DFT results

DFT-r2SCAN run on Co₅Pt (space group Cmmm) finished: calculated Eg = 0.00 eV
DFT-HSE06 run on ferroelectric orthorhombic zirconium oxide finished: calculated Eg = 5.50 eV; vs observed: ZrO2 (phase not stated): band gap 5.8 eV
B3LYP run on Ti₃SnO₈ (space group C2/m) finished: calculated Eg = 4.54 eV
DFT-r2SCAN run on LaPaO4 (space group R-3m) finished: calculated Eg = 3.64 eV
DFT-r2SCAN run on HfNb2C3 (space group P4/nmm) finished: calculated Eg = 0.00 eV
DFT-PBEsol run on Nb₂ON₂F (space group Cmmm) finished: calculated Eg = 0.00 eV
r2SCAN+U run on Cs₂Cu₂GeO₄ (space group Fddd) finished: calculated Eg = 2.27 eV
DFT-r2SCAN run on Li2CuH3 (space group Immm) finished: calculated Eg = 0.00 eV
DFT-HSE06 run on Cd₂AuGaTe₄ (space group I4̄) finished: calculated Eg = 0.82 eV
r2SCANh run on Ag₃TaSe₄ (space group P4̄3m) finished: calculated Eg = 2.46 eV
DFT-r2SCAN run on NiAs-type VP (space group P63/mmc) finished: calculated Eg = 0.00 eV
DFT-HSE06 run on Tl₅SrTiVS₈ (space group P2) finished: calculated Eg = 2.32 eV
DFT-HSE06 run on AgAuAs₂Te₂ (space group C2) finished: calculated Eg = 0.86 eV
an optimally tuned hybrid run on C2A (space group Ima2) finished: calculated Eg = 6.66 eV
DFT-r2SCAN run on ScNbC₂ (space group P6₃/mmc) finished: calculated Eg = 0.00 eV
DFT-HSE06 run on MgBeMn₂Ga₄Mo₃O₁₆ (space group P3m1) finished: calculated Eg = 2.37 eV
DFT-HSE06 run on BeZr₆Cl₁₂ (space group R3̄) finished: calculated Eg = 1.75 eV
DFT-HSE06 run on ZnMnS2 (space group P-4m2) finished: calculated Eg = 3.46 eV
DD-RSH-CAM with spin-orbit coupling run on Al2SiAs2Se2 (space group P-42m) finished: calculated Eg = 1.39 eV
DFT-HSE06 run on Sr₂ScGaO₅ (space group Ima2) finished: calculated Eg = 4.50 eV
DFT-HSE06 run on Ba₃Bi₂O₆ (space group I4/mmm) finished: calculated Eg = 1.09 eV
DFT-r2SCAN run on IrCuAl₃ (space group P3m1) finished: calculated Eg = 0.00 eV
PBE0 run on lanthanum scandium oxide (space group R3c) finished: calculated Eg = 6.72 eV; vs observed: LaScO3 (Pnma): band gap 6.0 eV (onset of optical conductivity)
DFT-r2SCAN run on ordered Cd₀.₅Zn₀.₅As₂ (space group Cc) finished: calculated Eg = 1.27 eV
DFT-HSE06 run on HfP₂O₆ (space group Pa3̄) finished: calculated Eg = 6.50 eV
DFT-HSE06 run on Sc₂Ti₃O₉ (space group C2/c) finished: calculated Eg = 4.29 eV
r2SCAN+rVV10 run on Tl₂CaS₂ (space group R3̄m) finished: calculated Eg = 1.34 eV
DFT-HSE06 run on Al₁₁O₁₅N (space group P1) finished: calculated Eg = 6.00 eV
DFT-HSE06 run on CdSn₂I₆ (space group C2/m) finished: calculated Eg = 2.74 eV
DFT-HSE06 run on gallium antimonate (space group Cmmm) finished: calculated Eg = 3.05 eV
DFT-HSE06 run on KTiTaO5 (space group Pnma) finished: calculated Eg = 4.84 eV
DD-r2SCANH with spin-orbit coupling run on tungstic oxide (space group P2₁/c) finished: calculated Eg = 3.48 eV; vs observed: WO3 (phase not stated): band gap 2.7 eV (indirect, approximate)